We ran r2SCAN+rVV10 on monoclinic (P21/c) HfO2 with Se on 6.25% of the anion sites (stress-free, Hf32O60Se4 cell) (remark: not checked against measurements) and found that its shortest pseudocubic lattice parameter is 5.233 Å, its intermediate pseudo-cubic cell parameter is 5.244 Å and its longest edge of the pseudocubic cell is 5.290 Å.
We ran r2SCAN with semicore states on a Zn atom (bonded to 5 O at 2.02 to 2.18 Å) in amorphous In-Zn oxide (In:Zn = 1:2) (defect-free, quenched sample 1) (remark: such values missed their lab check; a learned potential made the glass) and found that its ⁶⁷Zn quadrupole coupling C_Q (eQV_zz/h) is 16.9 MHz.
We ran ωB97M-V/SMD//B3LYP-D4 with no outer waters on aqueous-phase [Co(N2H4)(H2O)5]2+ (octahedral, quartet, ligand bound by 1 amine N; ligand, in any protonation state: hydrazine) and found that its IAO charge on Co is 1.42 e, its total IAO charge on coordinated N2H4 is 0.20 e, its average net charge per water ligand from IAO population analysis is 0.08 e, its highest IAO charge on any H atom is 0.436 e and its integrated spin density on Co is 2.79.
When an ordered monolayer of the thiol C11H24S (R-SH → RS* + ½ H2, R = undecyl) on bare Cu(100) (4.51 molecules per nm², 2 per cell) is calculated with BEEF-vdW on rev-vdW-DF2 geometries (remark: not checked against measurements), the bare-substrate work function is 4.73 eV.
We ran RPBE on r2SCAN geometries on vacancy-mediated migration of Ni in tetragonal MoSi2 (No. 139) (substitutional on the Si site, paired with a Si vacancy, chemical potentials limited by the elemental phases or spontaneous vacancy formation, competing compounds neglected) (remark: the same calculation in r2SCAN missed its lab check; may not be converged with the cell's size; diffusion in real samples may be far faster) and found that its activation energy for diffusion including vacancy formation in the molybdenum-rich limit is 2.21 eV and its activation energy for diffusion including vacancy formation in the silicon-rich limit is 2.90 eV.
We ran B2GP-PLYP-D3(BJ)//ωB97X-D3(BJ) on the Cr(CO) + CO dissociation channel of the isolated Cr(CO)2 molecule (remark: not checked against measurements) and found that its energy required to break the bond at T = 0 K is 0.43 eV.
When an O atom (bonded to 3 Ga at 1.86 to 2.09 Å) in amorphous Ga2O3 (quenched structure 1, no defects) is calculated with r2SCAN with semicore states (remark: such values missed their lab check; a learned potential made the glass; the sign means little, as η is near 1), the ¹⁷O quadrupolar coupling constant C_Q is -4.83 MHz.
We ran r2SCAN-D4//PBE0-D3(BJ) on the gas-phase reaction Rh(iPr-amd)(chd) + NH3 → Rh(NH2)(chd) + HiPr-amd (chd: 1,3-cyclohexadiene, iPr-amd: N,N'-diisopropylacetamidinato) (remark: not checked against measurements) and found that its ΔH_rxn at 298 K is 103.3 kJ mol⁻¹.
We ran PBEsol on TbScO3 in the ilmenite (FeTiO3-type) structure (at equilibrium lattice parameters) (remark: not checked against measurements; the ilmenite-type cell's phonons weren't tested) and found that its energy above the perovskite phase is 291.6 meV per formula unit.
When (La, V)-codoped t-ZrO2 (P42/nmc) with dopants on 6.25% and 6.25% of cation sites, respectively (fully relaxed, single Zr28La2V2O64 SQS) is calculated with PBEsol (remark: not checked against measurements), the average high-frequency dielectric constant ε∞ is 5.62.
When an O atom (bonded to 3 In and 1 Ga at 1.86 to 2.23 Å) in amorphous In-Ga-O with In:Ga = 1:1 (quenched structure 4, no defects) is calculated with r2SCAN (remark: such values missed their lab check; a learned potential made the glass), the ¹⁷O quadrupolar coupling constant C_Q is 2.13 MHz and the EFG asymmetry parameter η is 0.46.
We ran r2SCAN on S substituting for Al at the coincidence interface of Al-terminated θ-CuAl2(001) with Ti(0001) (substituting on the most open Al site, one solute atom per 1.08 nm², matched at 3:15 surface cells, rotated by 15°, Ti strained by 0.1% and -3.6%) (remark: not checked against measurements; an idealized interface, with no sites tried inside the Ti; the partner has distorted; a lower, rearranged form isn't counted; the host has moments that may be an artifact; the interface was relaxed in a higher electronic state; the solute relaxes over 1 Å off that site) and found that its segregation energy relative to a substitutional site in bulk CuAl2 (negative = favorable segregation) is -1.53 eV.
When hexagonal PdLi (No. 187) is calculated with r2SCAN, the unit cell dimension a is 2.772 Å and the lattice parameter c is 4.125 Å. Experimentally, it has a = 2.767, c = 4.149 Å (diffraction).
When SrTiO3 perovskite ((111) film at -0.5% biaxial strain, space group P1, pseudocubic axes a ≤ b ≤ c, single domain at 0 K and fixed strain) is calculated with PBEsol (remark: the same calculation in r2SCAN+rVV10 missed its lab check; a very soft mode makes the permittivity uncertain normal to the film; functionals disagree over twofold along one direction; functionals disagree on whether it's polar; the cell is polar, so this may be a frozen ferroelectric's response; its symmetry isn't settled; omits the quantum motion that keeps real SrTiO3 non-polar), the mean static relative permittivity is 670, the out-of-plane static dielectric constant is 790, the a-axis static dielectric constant is 400, the static relative permittivity along the b axis is 350 and the c-axis static dielectric constant is 1250.
We ran scalar-relativistic MP2 on the Ne + S system (two neutral atoms in free space) (lowest state found, referenced to the free atoms) (remark: not checked against measurements) and found that its E_int at R = 2.4 Å is 0.302 eV, its E_int at R = 2.6 Å is 0.135 eV and its E_int at R = 2.8 Å is 0.055 eV.
We ran PBEsol (partly with r2SCAN force constants) + T-matrix and Boltzmann transport on interstitial Na in α-Al2O3 (R-3c) (charge +1, no free-carrier scattering, 1e20 defects/cm³, averaged over directions) (remark: the same calculation in r2SCAN missed its lab check on dopants that give free carriers; the defect's scattering is probably a little low) and found that its drop in κ_lat at T = 300 K is 14 % and its additional thermal resistivity at 300 K is 4.3 m K/kW.